First-principles data

As measured, unstrained NiSi2 (Fm-3m) has a volume of 13.17 Å³/atom (diffraction). Within GFN1-xTB (tight binding), NiSi2 (Fm-3m) (+1.5% biaxial strain in the (001) plane) is found to have a volume per atom of 15.0 Å3/atom.

Within MACE-MPA-0 (machine-learned potential), Ni3PtGeSi3 (Pm) ((001) plane strained biaxially by -1.2%) is found to have a volume per atom of 13.2 Å3/atom.